Simulation summary

Calculations on Li2NbOF5 (space group P31) with r2SCAN yield a calculated lowest direct band-gap energy E_dir of 4.675 eV. With PBE+D3(BJ), we obtain for ordered Mg0.8Zn0.2Se (space group I4/m) a direction-averaged hole mass mh (harmonic mean) of 0.600 m₀, a shear modulus (VRH average) of 47.90 GPa, an aggregate Young's modulus Y (VRH) of 115.9 GPa, a second-order elastic constant C11 of 132.1 GPa and a second-order elastic constant C12 of 35.39 GPa. With HSEsol, we obtain for BaCaTi2O6 (space group P4mm) (+3% biaxial strain in (001), no Poisson relaxation) a calculated lowest direct band-gap energy E_dir of 3.730 eV. With HSE06@PBE, we obtain for GaB5N4P2 (space group Amm2) (at a pressure of 4.5 GPa) a calculated lowest direct band-gap energy E_dir of 1.021 eV. With revPBE, we obtain for InGaBN3 (space group Cm) a calculated lowest direct band-gap energy E_dir of 1.323 eV. Calculations on ScTaNb2Mn2 (space group Imm2) with revPBE yield a cell volume per atom of 16.7 Å³ per atom. Calculations on ordered Ge0.75Si0.25O2 (space group P2) (+1% biaxial strain in (001), no Poisson relaxation) with GLLB-SC yield a direction-averaged hole mass mh (harmonic mean) of 1.111 m₀. With EAM (force field), we obtain for Co4Al3Fe (space group P4/mmm) (+3% biaxial strain in (100), no Poisson relaxation) a strain energy of 15.93 meV atom⁻¹ and an avg. in-plane stress (+ = tension) of 5.845 GPa. Calculations on orthorhombic TiNiSi with PBE yield a density of states within about 0.4 eV of the Fermi energy of 0.529 states/eV per atom. Calculations on PdSb4 (space group Ccce) with PET-OMat-S (machine-learned potential) yield a cell volume per atom of 25.4 Å³ per atom. With PBE+D3, we obtain for MgSnZn2O4 (space group P-42m) (under uniaxial strain of +0.8% in the [001] direction) a calculated lowest direct band-gap energy E_dir of 0.886 eV. Calculations on Ca2Ag2CTe (space group P-6m2) with PBE yield a cell volume per atom of 22.9 Å³ per atom. With PBE, we obtain for Sr2ZrSnO6 (space group P4/mbm) a lowest q = 0 optical phonon frequency ν_opt (minus sign if imaginary) of -76.90 1/cm, an average electronic part of the relative permittivity of 4.453, a static refractive index n(0) averaged over directions of 2.110 and a birefringence Δn (ne − no) of 0.033. With PBEsol, we obtain for delafossite CrCuO2 (at a pressure of 10 GPa) a cell volume per atom of 10.2 Å³ per atom. As measured, CrCuO2 (R-3m) at ambient pressure has a volume of 10.91 Å³/atom (diffraction). Calculations on Nb2Cd3As4 (space group P-43m) with LDA yield a density of states within about 0.2 eV of the Fermi energy of 0.724 states/eV per atom. Calculations on DyMn4Cu5Pb2 (space group P4/mbm) with PBE yield an enthalpy of formation of 0.14 eV/atom. With LDA, we obtain for RuCo3 (space group C2/m) (on the lattice of FeCo3) a total magnetic moment per atom of 0.52 μB/atom. With PET-OMat-S (machine-learned potential), we obtain for Mn2BiBr (space group P3m1) (remark: doubtful: it relaxed to a cell whose proportions differ from the given one's by over 8%) a second-order elastic constant C11 of -42.25 GPa, a second-order elastic constant C12 of 130.9 GPa, a second-order elastic constant C13 of 19.53 GPa, a second-order elastic constant C33 of 28.88 GPa and a second-order elastic constant C44 of -3.91 GPa. With PET-MAD-S 1.6+D3(BJ) (machine-learned potential), we obtain for Ga4PAs2Sb (space group Cm) a cell volume per atom of 23.2 Å³ per atom. With LDA, we obtain for a 2D form of nickel selenide an enthalpy of formation of 0.00 eV/atom. Calculations on lead zirconate (space group P4mm) with r2SCAN yield an average electron effective mass of 0.33 m₀. Calculations on HfZr2O6 (space group C2) with PBE (remark: doubtful) yield an enthalpy of formation of -3.23 eV/atom. Calculations on Ge2Sc2Te5 (space group P-3m1) (+2.4% biaxial strain parallel to (0001)) with rVV10 yield a (0001) out-of-plane strain of -1.849 %. With RPBE, we obtain for NaCuO (space group I4/mmm) an average electron effective mass of 0.63 m₀. With PBEsol, we obtain for WNb2CN2 (space group P-6m2) a ρλ figure of merit for c-axis transport of 141.6 10⁻¹⁶ Ω m². With revPBE, we obtain for NbWAsP3 (space group Cm) (at a pressure of 4 GPa) a density of states within about 0.2 eV of the Fermi energy of 0.388 states/eV per atom. With PBE, we obtain for ordered Cd0.6Hg0.4Te (space group R3m) (remark: without LO-TO splitting) a highest Γ-point phonon frequency of 144 1/cm. With PBEsol, we obtain for VFeC (space group P3m1) (remark: doubtful) an electron spin polarization in an energy window around EF of 13.48 %. Calculations on AgInSeS (space group I212121) with HSE06@PBE yield a calculated VBM–CBM gap of 1.05 eV. Calculations on LaAl7N8 (space group P4/mmm) with PET-OMat-S (machine-learned potential) yield a B0 of 154 GPa. Calculations on HfZrWC (space group P-6m2) with PBE yield a cell volume per atom of 16.5 Å³ per atom. With PBEsol, we obtain for Pb2SnTiO6 (space group Pmm2) a calculated lowest direct band-gap energy E_dir of 1.551 eV.